HfNbCN (R3m) | r2SCAN | density of states within about 0.2 eV of the Fermi level 0.316 states/eV per atom | mean Fermi velocity 6.939 10⁵ m/s
Fe₂Co₄InAl (R3̄m), +2.4% (0001) biaxial strain | PBEsol | largest spin moment on one atom 2.764 μB | energy relative to the unstrained cell 15.57 meV/atom | mean in-plane stress, positive in tension 8.659 GPa
HgSnAsBi (R3m), at a pressure of 4 GPa | r2SCAN | density of states within about 0.2 eV of the Fermi level 0.393 states/eV per atom
MgPbSe₂ (R3m) | PBE | volume 32.9 Å³ per atom
L11 NiCu (R-3m) | PBEsol | lattice constant a 2.477 Å | lattice constant c 12.23 Å | density 9.368 g/cm³ | mean distance to the nearest neighbour 2.477 Å | shortest distance from Ni to its first shell of neighbours 2.477 Å | longest distance from Ni to its first shell of neighbours 2.490 Å
Ga₃AlAs₄ (Pm), -1% (001) biaxial strain | GFN1-xTB (tight binding) | volume 23.0 Å³ per atom
KLuS2 (R-3m) | r2SCAN | calculated smallest direct gap 3.576 eV
InCuO (Cmme) | PBEsol (remark: doubtful: the average over energy may be far from the value at the Fermi level itself, and can even change the other way) | density of states within about 0.4 eV of the Fermi level 0.163 states/eV per atom
Cs₄BiNbCl₁₂ (P3̄m1) | PBE | calculated smallest direct gap 0.903 eV
BiSbTe₃, isolated sheet, in-plane strain: +0.75%, biaxial | WC | calculated band gap 0.77 eV
pyrite-type PtP2 (Pa-3) | PBEsol | lattice constant a 5.694 Å | density 9.248 g/cm³ | mean distance to the nearest neighbour 2.254 Å | shortest distance from P to its first shell of neighbours 2.186 Å | longest distance from P to its first shell of neighbours 2.389 Å [experiment: a = 5.69 Å (C2 (pyrite type), diffraction), density = 9.01 g/cm³ (298 K)]
InSb₃Te₆, isolated sheet | BLYP (remark: doubtful) | ionization potential 4.68 eV
L12 Fe3Pt (Pm-3m), +2.4% biaxial strain in the (001) plane, other dimensions held | PBE | density of states within about 0.2 eV of the Fermi level 1.110 states/eV per atom | mean Fermi velocity 3.088 10⁵ m/s | spin polarisation near the Fermi level -62.53 % | largest spin moment on one atom 2.787 μB [experiment: unstrained Fe3Pt (Pm-3m): ordered moment = 2.7 μB (for Fe)]
Fe₄Co₃Ni (P4/mmm), +0.5% strain applied along the [110] axis | PBE | lattice constant a 4.032 Å | lattice constant c 5.669 Å | density 8.270 g/cm³ | mean distance to the nearest neighbour 2.461 Å | shortest distance from Ni to its first shell of neighbours 2.471 Å | longest distance from Ni to its first shell of neighbours 2.471 Å
CoNi3Si4 (Pm) | r2SCAN+rVV10 | calculated band gap 0.00 eV
SnPt₂S₂Te₃Se, isolated sheet | r2SCAN+rVV10 (remark: doubtful) | electron affinity 4.22 eV
MnTi3O4F6 (Fm-3m) | PBE+U | volume 9.8 Å³ per atom
Ru11Rh (Pmm2) | PBE | volume 13.8 Å³ per atom
IrPt₃Ge₂Si₂ (Pm), +1% (001) biaxial strain | r2SCAN | density of states within about 0.2 eV of the Fermi level 0.258 states/eV per atom
aluminum chloride, isolated sheet, in-plane strain: +2%, biaxial | r2SCAN | ionization potential 8.38 eV
4H-silicon carbide (P6₃mc) | PBEsol | lattice constant a 3.080 Å | lattice constant c 10.08 Å | density 3.216 g/cm³ | mean distance to the nearest neighbour 1.886 Å [experiment: a = 3.08 Å (4H, may contain about 1 at% Al, X-ray diffraction), density = 3.2 g/cm³ (4-layer polytype, ceramic, sintered, mixed 4H/6H, powder with 1.69 wt% O)]
Ta₃Nb₅N₈ (P3m1), -2.4% (0001) biaxial strain | r2SCAN | volume 10.4 Å³ per atom
B11 ZrAg (P4/nmm), -0.5% (100) biaxial strain | PBEsol | volume 19.3 Å³ per atom [experiment: unstrained ZrAg (P4/nmm): volume = 19.85 Å³/atom (diffraction)]
L21 Co₂MnGa | PBEsol | net magnetic moment 1.02 μB per atom [experiment: saturation moment per atom = 1.02 μB]
In₄GaBi₅ (R3m), +2.25% (0001) biaxial strain | PBE | lattice constant a 4.899 Å | lattice constant c 57.74 Å | density 6.532 g/cm³ | mean distance to the nearest neighbour 2.933 Å | shortest distance from Bi to its first shell of neighbours 2.805 Å | longest distance from Bi to its first shell of neighbours 2.986 Å
KBiHf₂O₆ (Pmm2), +3% strain applied along the [100] axis | PBEsol | uniaxial stress, positive in tension 6.413 GPa
cadmium metastannate (C2/m) | SCAN (remark: doubtful: it includes the strain energy of another functional's geometry) | formation energy -1.57 eV per atom
Cr4OSe3Cl4 (Pmm2) | PBE | net magnetic moment 1.00 μB per atom
Cs₄BiTaF₁₂ (P3̄m1) | PBE (remark: doubtful) | lattice constant c 10.89 Å
TaMoN (P4/nmm) | PBE | density of states within about 0.2 eV of the Fermi level 0.251 states/eV per atom
MgZn2O3 (P3m1), +0.75% biaxial strain in the (0001) plane | HSE06@PBE | calculated band gap 2.92 eV [experiment: MgZn2O3 (alloy, P63mc): band gap = 3.99 eV (film, optical transmission)]
In2PAs (P-4m2), -0.8% biaxial strain in the (110) plane | PET-MAD-S 1.6+D3(BJ) (machine-learned potential) | volume 26.5 Å³ per atom